Calculated properties

When NbW$_3$S$_4$Se$_4$ (Pm) (+1.5% [010] uniaxial strain) is calculated with PBE+D3(BJ), the cell volume per atom is 19 A^3/atom. We ran DFT (PBE) on GeSi3O8 (Cmmm) (+1.6% biaxial strain in the (001) plane, other dimensions held) and found that its calculated direct gap E$_g$,dir is 3.594 eV. When MoO3 (Pnma) is measured, the band gap is 2.8 eV (powder, diffuse reflectance). We ran DFT (PBE) on MoO3 (Pm-3m) and found that its calculated energy band gap is 0.0 eV. When GdRu2SiC (Cmcm) is measured, a = 3.83, b = 11.069, c = 7.157 Å (293 K, diffraction, on the paper's own axes). When GdRu$_2$SiC (Cmcm) is calculated with PBE+U, the cell length a is 3.858 Å, the unit-cell parameter b is 11.10 Å and the cell parameter along the c axis is 7.168 Å.